DFT results

orthorhombic perovskite ScSmO3; r2SCAN; highest vibration at Γ, without the longitudinal shift 667 cm⁻¹; scattering efficiency of the strongest Raman line between 120 and 400 cm⁻¹ 37.6 10⁻⁹ per cm and steradian; share of the strongest Raman line between 120 and 400 cm⁻¹ in the spectrum's area 9 %; scattering efficiency of all the Raman lines between 120 and 400 cm⁻¹, longitudinal ones aside 186.2 10⁻⁹ per cm and steradian [experiment: highest zone-centre phonon = 665 cm⁻¹ (295 K, polarized Raman)]
Ga2BaSiS6 (space group P1, No. 1); r²SCAN with independent particles and HSE06's gap, at long wavelengths; long-wave birefringence by independent particles 0.042; long-wave refractive index by independent particles 2.27